r²SCAN predicts that Co<sub>2</sub>NiCu<sub>2</sub> [P3m1, trigonal] has a calculated energy gap of 0.0 eV.

PBEsol predicts that W<sub>3</sub>GaC [Pm-3m, cubic] (on the lattice of Mn3GaC) has a calculated energy gap of 0.0 eV.

HSE06 predicts that a sheet of WS2 (+1.2% biaxial strain in its plane) has a calculated energy gap of 2.3 eV.

GW (G0W0@PBE) predicts that zinc-blende GaP has a calculated energy gap of 2.2 eV. Experiment gives it a band gap of 2.25 eV (zincblende, 300 K).

PBE0@PBE gives Si<sub>2</sub>N<sub>2</sub>O [Cmc2<sub>1</sub>, orthorhombic] (+1% biaxial strain in the (100) plane) a calculated energy gap of 7.2 eV.

GW (G0W0@PBE) predicts that Mg2AsBr [R3m] has a calculated energy gap of 1.0 eV.

PBE predicts that ordered Hf<sub>0.5</sub>Zr<sub>0.5</sub>Se<sub>2</sub> [C2/m, monoclinic] (-3% uniaxial strain along [100]) has a calculated energy gap of 0.0 eV.

PBE+D3(BJ) predicts that ordered GaP<sub>0.5</sub>As<sub>0.5</sub> [P3m1, trigonal] (on the lattice of Al2PAs) has a calculated energy gap of 0.9 eV. Measurements on unstrained GaP0.5As0.5 (alloy, F-43m) find a band gap of 2.0 eV (300 K).

PBE0@PBE gives Hg3Bi2S2Cl8 [C2/m] (-3% biaxial strain in the (001) plane, other dimensions held) a calculated energy gap of 4.9 eV. In experiments on unstrained Hg3Bi2S2Cl8 (C2/m), the band gap is 3.26 eV (optical measurement).

PBEsol gives wurtzite ZnS (+1.5% biaxial strain in the (10-10) plane, other dimensions held) a calculated energy gap of 2.0 eV. Experimentally, unstrained ZnS (2H, P63mc) has a band gap of 3.91 eV (2 K, gap at Gamma).

GW (G0W0@PBE) predicts that WMoS<sub>2</sub>Se<sub>2</sub> [P-6m2, hexagonal] has a calculated energy gap of 1.1 eV. When WMoS2Se2 (alloy, P63/mmc) is measured, the optical gap is 1.74 eV (nanostructure, UV-Vis absorbance).

revPBE predicts that KNbO3 [Amm2] (-1.5% biaxial strain in the (100) plane) has a calculated energy gap of 1.8 eV.